DFT-PBE gives MgCd2CuO4 in Amm2 (remark: doubtful) a b of 7.167 Å and a length of lattice vector c of 8.592 Å.
DFT (LDA) gives AlBi2LiPb in #47 (remark: doubtful) a b of 4.671 Å.
DFT-PBE predicts that HfNZr in #65 (remark: doubtful) has a b of 7.686 Å.
DFT-PBE gives TaCSi in Fdd2 (at 1.5 GPa) (remark: doubtful) a b of 7.282 Å and an average Ta-site bond length (3 nearest neighbors) of 2.262 Å.
DFT-PBEsol gives CuSn4 in #68 (-1.5% biaxial strain parallel to (010)) (remark: doubtful: the k-mesh, or the interpolation on it, may be too coarse) a b of 11.91 Å, a density of 7.835 g cm⁻³, an avg. NN distance r_NN of 2.735 Å, a shortest center-to-vertex distance in the Cu coordination polyhedron of 2.735 Å, a longest Cu bond length in the first coordination shell of 2.749 Å and a relative change in the (010) interplanar spacing of 0.787 %.
PBE+D3(BJ) predicts that MoSnTe4 in #11 (at 4 GPa) (remark: doubtful) has a b of 3.412 Å, a length of lattice vector c of 13.85 Å, an avg. NN distance r_NN of 2.879 Å, a shortest center-to-vertex distance in the Sn coordination polyhedron of 2.960 Å and a relative change in volume ΔV/V_0 of -7.788 %.
DFT-PBEsol predicts that C6Ta5Ti in #65 (remark: doubtful: the k-mesh, or the interpolation on it, may be too coarse) has a b of 13.23 Å, a shortest center-to-vertex distance in the Ta coordination polyhedron of 2.182 Å and a longest Ta bond length in the first coordination shell of 2.247 Å.
rev-vdW-DF2 predicts that CoH3Sb in #63 (remark: doubtful) has a b of 13.61 Å.
DFT-PBE gives Te in #12 (remark: doubtful) a b of 4.458 Å, a length of lattice vector c of 5.728 Å and an avg. NN distance r_NN of 3.124 Å.
DFT-PBE predicts that ordered Cs0.5Rb0.5Cl4 in #7 (+1.5% biaxial strain parallel to (100)) has a b of 7.687 Å, a density of 2.422 g cm⁻³, an avg. NN distance r_NN of 2.488 Å and a relative change in the (100) interplanar spacing of -2.078 %.
DFT-PBEsol gives Ga in #64 (+1% biaxial strain parallel to (100)) (remark: doubtful) a b of 7.709 Å. Experimentally, Ga (Cmce) has a = 4.523, b = 7.661, c = 4.524 Å (diffraction, on the paper's own axes).
DFT-PBE gives AlGa2Mn2 in #65 (remark: doubtful) a b of 13.73 Å.
DFT-PBEsol predicts that ordered In0.5Ga1.5O3 in #8 has a b of 3.156 Å, a density of 6.100 g cm⁻³, an avg. NN distance r_NN of 1.886 Å and a lattice parameter β (conventional cell) of 107.7 degrees.
DFT-PBEsol gives BiF12K2Sb in #65 (under uniaxial strain of -1.5% in the [100] direction) (remark: doubtful) a b of 7.694 Å, a shortest center-to-vertex distance in the K coordination polyhedron of 2.608 Å and a longest K bond length in the first coordination shell of 2.633 Å.
DFT-PBE gives CoF4Fe in #65 (under uniaxial strain of -1.6% in the [010] direction) a b of 6.681 Å and a density of 4.332 g cm⁻³.
DFT-PBE predicts that InS in #58 has a b of 10.70 Å, a length of lattice vector c of 3.999 Å, a density of 4.671 g cm⁻³ and an avg. NN distance r_NN of 2.544 Å. As measured, it has a = 4.451, b = 10.65, c = 3.946 Å (orthorhombic, single crystal, 275 K, single-crystal X-ray diffraction, on the paper's own axes) and a density of 5.2 g/cm³ (orthorhombic, 298 K).